Computed values

| compound | space group | case | observed | method | result |
|---|---|---|---|---|---|
| 21R-SiC | R3m, no. 160 | - | band gap = 2.86 eV (21R, 4.2 K, indirect, exciton gap (exciton binding energy not added)) | LMBJ | calculated maximum bandgap in the neighbourhood of the Fermi energy 2.774 eV; calculated highest occupied to lowest unoccupied eigenvalue gap 2.774 eV |
| SrTeO4 | - | (100) film, about 8 Å thick, with S for the outermost O | - | HSE06 | IP 5.75 eV |
| Rh2Au3Zn4 (10-10) | P-3m1, no. 164 | 7.4 Å thick | - | r2SCAN+D3(BJ)+SOC | work function 4.58 eV |
| Ti2TaIr (110) | P4/mmm, no. 123 | 6.5 Å thick | - | GGA-PBEsol | density of electronic states g(E) within roughly 0.2 eV on either side of the Fermi level 1.426 states/eV per atom |
| InGaS3 | P61, no. 169 | - | a = 6.6, c = 17.9 Å (hexagonal, single crystal, 100 K, single-crystal X-ray diffraction) | HSE06 | lattice parameter a 6.784 angstrom; lattice parameter c 18.12 angstrom |
| MgTaRh2 | I4/mmm, no. 139 | - | - | GGA-PBEsol | density of electronic states g(E) within roughly 0.4 eV on either side of the Fermi level 0.442 states/eV per atom |
| YCuAl | P-62m, no. 189 | - | - | r²SCAN | E_form -0.50 eV per atom |
| Hf3Pt2PdZnIn2 (010) | Amm2, no. 38 | 19.3 Å thick | - | r²SCAN | avg. NN distance rNN 2.680 angstrom; film thickness (nucleus to nucleus) 17.41 angstrom; minimum interatomic distance 2.556 angstrom |